DFT results

| compound | space group | case | theory | remark | result |
|---|---|---|---|---|---|
| Cu₃GeP₇ | P2₁/m | - | r2SCAN meta-GGA | - | crystal density 4.39 g/cm3; ΔE vs. competing phases 24 meV atom⁻¹; cohesive energy E_c 3.71 eV atom⁻¹ |
| Zr₂InC MAX phase | P6₃/mmc | (0001) facet | r2SCAN meta-GGA | on the Zr side of (0001), next to Zr | r2SCAN energy of H₂ fragments coadsorbed on neighboring sites -2.58 eV |
| Ba₄Ta₂O₉ | P6₃/m | - | an estimate of Ce³⁺'s light (r²SCAN+U ΔSCF and a learned potential's force constants) | - | estimated Stokes shift for trivalent cerium 0.30 eV; predicted full width at half maximum of each of the two Ce³⁺ emission sub-bands at 300 K 232 meV |
| BiCuSe₂ | Pnma | - | r²SCAN+rVV10 | - | average volume per atom 25 Å^3/atom |
| DyEr₆S₈ | Fm3̄m | - | r2SCAN meta-GGA | - | modulus of elasticity in shear 58 GPa; Young's modulus E 144 GPa |
| Mn2TiSe6 | P-3m1 | - | r²SCAN+rVV10 | - | crystal density 5.45 g/cm3; ΔE vs. competing phases 3 meV atom⁻¹; cohesive energy E_c 4.01 eV atom⁻¹; density of states at the Fermi level 0.28 per eV per atom |
| RhPt3Si8 | Pm-3m | (111) surface | r2SCAN meta-GGA | - | vacuum work function 4.7 eV |
| Gd₅N | R3̄m | - | r²SCAN+rVV10 | - | formation enthalpy -0.6 eV atom⁻¹ |